With DFT-PBEsol, we obtain for Sr3Se2Te in P-3m1 an E_f of -1.95 eV per atom.

Calculations on Y2NS in R3m with DFT-r2SCAN yield a volume per atom of 17.9 Å³/atom.

With DFT-PBEsol, we obtain for SnGeSi₄ in I4̄m2 (biaxially strained by -2.25% in the (001) plane) a strain energy Es of 10.47 meV per atom and a direction-averaged in-plane stress σip (positive for tension) of -3.344 GPa.

With DFT-HSE06, we obtain for Ca₃Ag₂Zn in P2/m a DOS within ~0.4 eV of EF of 0.620 states/eV per atom.

Calculations on Hg₃Zn₄Se₇ in I4̄m2 with Stillinger-Weber (force field) yield a Voigt–Reuss–Hill shear modulus of 22.85 GPa, an E_VRH of 60.71 GPa, a second-order elastic constant C11 of 99.67 GPa, a second-order elastic constant C12 of 36.38 GPa, a second-order elastic constant C13 of 44.57 GPa and a second-order elastic constant C33 of 81.02 GPa.

With HISS+SOC, we obtain for 2H-barium nickel trioxide (ε_[0001] = -2%, uniaxial) a volume per atom of 12.8 Å³/atom. In the lab, unstrained BaNiO3 (P63/mmc) shows a volume of 13.20 Å³/atom (diffraction).

Calculations on CsKCdO₂ in C2/m with DFT-PBEsol yield a direction-averaged hole mass mh (harmonic mean) of 2.456 m₀, a Voigt–Reuss–Hill shear modulus of 10.74 GPa, an E_VRH of 29.23 GPa, a ν_VRH of 0.361 and a longitudinal sound speed in the polycrystalline material of 3.255 km/s.

With DFT (LDA), we obtain for MgCdHg₂Se₄ in I4̄2m an E_f of -0.55 eV per atom.